Task: estimate the r2SCAN result for AlBP2 (P3m1, No. 156) ((0001)-plane biaxial strain: +2%).
Answer: calculated Eg 0.92 eV

Q: What does PBE give for In2AlPAs2 (I-4m2, No. 119)?
A: The average volume per atom is 26.4 Å³ per atom.

Q: What does PBEsol0 give for ZrPtSi (F-43m)?
A: The calculated Eg is 2.64 eV.

Q: What does r2SCAN give for CaZn2O3 (P3m1, No. 156)?
A: The electron effective mass m* is 0.32 m₀.

When Cd0.5Zn0.5S0.5Se0.5 (wurtzite, P63mc) is measured, the band gap is 2.45 eV (film, 300 K, optical transmission).
Q: What does PBE give for CdZnSSe (P3m1, No. 156) (1 GPa)?
A: The calculated Eg is 0.71 eV.

Task: estimate the AM05 result for AlB2-type zirconium diboride (-3.6% biaxial (0001) strain at constant perpendicular cell length).
Answer: D(E) averaged from about 0.2 eV below to about 0.2 eV above EF 0.091 states/eV per atom, E_strained − E_unstrained 56.57 meV per atom and average in-plane normal stress (+ tensile, − compressive) -27.08 GPa

Q: What does LDA give for K3MoF6 (Fm-3m) (at 10 GPa)?
A: The net magnetization is 0.30 μB per atom.

Experiment gives Cu2ZnSnS4 (I-42m) a density of 4.567 g/cm³ (kesterite, powder, X-ray density, X-ray diffraction) and a = 5.434, c = 10.856 Å (single crystal, single-crystal diffraction).
Task: estimate the PBEsol result for stannite-type CZTS.
Answer: theoretical density 4.693 g/cm3, average distance from each atom to its closest neighbor 2.301 Å, unit-cell edge length a 5.374 Å, unit-cell parameter c 10.77 Å and average distance from the Zn site to its 4 nearest neighbors 2.335 Å

Q: What does r2SCAN+rVV10 give for GaBN2 (P-62m)?
A: The hole effective mass (harmonic mean over directions) is 1.178 m₀.

Task: estimate the PBE+D3(BJ) result for TaWS3Se (P3m1, No. 156) ((0001)-plane biaxial strain: -2%).
Answer: average volume per atom 18.1 Å³ per atom

Q: What does LDA give for SnSi2Ge3 (I-4m2)?
A: The ΔEf is 0.06 eV atom⁻¹.

Q: What does GFN1-xTB (tight binding) give for Ge3Si (R-3m) (+1.5% biaxial strain in the (0001) plane)?
A: The lowest ω_opt(Γ) (< 0 if imaginary) is 46.60 1/cm.